First-principles data

r2SCAN+SOC run on CdHgS₂ (P-4m2), conduction electrons (remark: The undoped crystal's own electrons and holes change the coefficient by 10 μV/K or more up to 10¹⁸ per cm³ at 900 K, and the second set's often at heavier doping and lower temperature too. Those values hang on the gap, and on giving electrons and holes the same relaxation time. r2SCAN usually makes a gap too narrow. HSE06 gives these bands a gap of 1.22 eV) finished: Seebeck coefficient at 900 K (doping 1e+18 per cm³) = -282 μV/K, Seebeck coefficient at 900 K (doping 1e+19 per cm³) = -167 μV/K, Seebeck coefficient at 900 K (doping 1e+20 per cm³) = -64 μV/K
HSE06+SOC run on Sr2Sn(Se4)(OH)6·6H2O (P-1), electrons finished: Seebeck coefficient at 900 K (doping 1e+18 per cm³) = -618 μV/K, Seebeck coefficient at 900 K (doping 1e+19 per cm³) = -420 μV/K, Seebeck coefficient at 900 K (doping 1e+20 per cm³) = -224 μV/K, Seebeck coefficient at 900 K (doping 1e+21 per cm³) = -47 μV/K
r2SCAN run on RbBiO2 (C2/c) (remark: without LO-TO splitting) finished: highest zone-center phonon frequency = 553 cm-1
r2SCAN run on CrGaLa₃S₇ (P6₃) finished: energy above hull = 0.0 meV/atom, cohesive energy = 5.16 eV/atom, density = 4.60 g/cm³
r2SCAN+SOC run on NaNbO₂ (P6₃/mmc), hole transport finished: Seebeck coefficient at 600 K (doping 1e+18 per cm³) = 551 μV/K, Seebeck coefficient at 600 K (doping 1e+19 per cm³) = 354 μV/K, Seebeck coefficient at 600 K (doping 1e+20 per cm³) = 171 μV/K, Seebeck coefficient at 600 K (doping 1e+21 per cm³) = 56 μV/K
r2SCAN run on defect chalcopyrite Ga₂S₄Zn, absolute temperature 600 K finished: median free path (heat carriers) = 80 nm, median speed (heat carriers) = 2.9 km/s, median lifetime (heat carriers) = 25 ps
r2SCAN+U run on La₄Ni₃O₈ (I4/mmm) finished: highest phonon frequency = 601 cm-1, highest longitudinal phonon frequency at gamma = 571 cm-1, mean phonon frequency = 265 cm-1, Debye temperature of the mean phonon frequency = 508 K, widest phonon gap = 0 cm-1, zero point energy = 49.3 meV/atom
r2SCAN run on epsilon-FeSi (P213) finished: mean linear thermal expansion (100 K) = 3.1 ppm/K, mean linear thermal expansion (200 K) = 6.9 ppm/K, mean linear thermal expansion (300 K) = 8.4 ppm/K, mean linear thermal expansion (400 K) = 9.0 ppm/K, mean linear thermal expansion (500 K) = 9.2 ppm/K, mean linear thermal expansion (700 K) = 9.4 ppm/K; vs observed: linear thermal expansion coefficient = 15.7 10⁻⁶/K (polycrystal, 273 K, dilatometry)
r2SCAN run on BaBOF3 (P21/c), at 600 K finished: median free path (heat carriers) = 1.5 nm, median speed (heat carriers) = 2.2 km/s, median lifetime (heat carriers) = 0.70 ps
r2SCAN run on In₂LaPd₄ (I4/mmm) finished: superconducting temperature at other mu star (0.10) = 0.34 K, superconducting temperature at other mu star (0.16) = 0.00 K
r2SCAN and r2SCAN+rVV10 run on Mg2TeSe (Cm) (remark: signs depend on the cell's orientation) finished: Pockels coefficient (r23) = 0.64 pm/V, Pockels coefficient (r42) = 0.53 pm/V, Pockels coefficient (r11) = -0.53 pm/V, Pockels coefficient (r31) = 0.36 pm/V, Pockels coefficient (r53) = 0.34 pm/V, Pockels coefficient (r21) = 0.31 pm/V
r2SCAN run on PrBi2O4I (P4/mmm) finished: rms displacement along one axis at 0 K (Pr) = 0.033 Å, rms displacement along one axis at 0 K (Bi) = 0.031 Å, rms displacement along one axis at 0 K (O) = 0.057 Å, rms displacement along one axis at 0 K (I) = 0.045 Å